First-principles data

BaZn₂PAs in P4mm, No. 99; PET-MAD-S 1.6 (machine-learned potential); E_f: -0.7 eV/atom
Sr₂HfZrO₆ in C2/m, No. 12; DFT-PBEsol; E_f: -3.4 eV/atom
ordered In₀.₄Ga₀.₆P in C2, No. 5; DFT-PBE; E_f: -0.3 eV/atom
Ni4GeSi3 in Pm; revPBE; E_f: -0.4 eV/atom
ordered PdGe₀.₅Si₀.₅ in P2₁/m, No. 11; DFT-PBEsol; E_f: -0.6 eV/atom
RuNi₂Si₆ in Immm, No. 71; LAK (remark: doubtful: it includes the strain energy of another functional's geometry); E_f: -0.2 eV/atom
Fe₂Pt₃Ni₃ in C2/m, No. 12; DFT-PBE; E_f: -0.1 eV/atom
Ga₅InSb₆ in P3m1, No. 156; DFT-r2SCAN; E_f: -0.2 eV/atom
Fe₂ZnB₂ in Cmmm, No. 65; DFT-PBE; E_f: -0.2 eV/atom
caustic soda (NaOH) in P4/nmm, No. 129; MACE-MPA-0 (machine-learned potential); E_f: -1.5 eV/atom; vs experiment: NaOH (α, Cmcm): formation enthalpy -422.46 kJ/mol, or -1.4595 eV/atom
stannite Cu₂HgSiTe₄ in I4̄2m, No. 121; SevenNet-0 (machine-learned potential); E_f: -0.1 eV/atom
Ta₂Nb₂TiC₅ in Cm, No. 8; PET-OMAD-S (machine-learned potential); E_f: -0.7 eV/atom
Ni3Cu4 in I4/mmm; DFT-PBEsol; E_f: 0.0 eV/atom
Mo₆CaS₈ in R3̄, No. 148; DFT-PBE; E_f: -0.9 eV/atom
Ni₃Au₂CuSn₆ in P3̄m1, No. 164; PET-OMat-S (machine-learned potential); E_f: -0.2 eV/atom
Pb₅HgSe₅Te in P3m1, No. 156; DFT-PBEsol; E_f: -0.3 eV/atom
Zr3Nb3Ga2 in Pmm2; PET-MAD-S 1.6 (machine-learned potential); E_f: -0.3 eV/atom
Cd2Hg3ZnTe6 in P3m1, P3m1 order with 30% unlike pairs; DFT-r2SCAN; E_f: -0.4 eV/atom
Ta₂Nb₃C₂N₃ in Amm2, No. 38; DFT-PBEsol (remark: doubtful: it includes the strain energy of another functional's geometry); E_f: -0.9 eV/atom
Ag3Sb in Pmm2; DFT-r2SCAN (remark: doubtful: it includes the strain energy of another functional's geometry); E_f: 0.1 eV/atom; vs experiment: formation enthalpy -0.5199 kJ/mol (powder, EMF)
NbW₃Se₈ in Pmm2, No. 25; DFT-PBE (remark: doubtful: it includes the strain energy of another functional's geometry); E_f: -0.6 eV/atom
Hf₃Nb₂ in P3m1, No. 156; DFT-PBEsol; E_f: 0.2 eV/atom
InSb₃Te₆, nanosheet; PET-OMAD-S (machine-learned potential); E_f: -0.1 eV/atom
sodium auride (NaAu) in Fd3̄m, No. 227; DFT-PBEsol; E_f: -0.2 eV/atom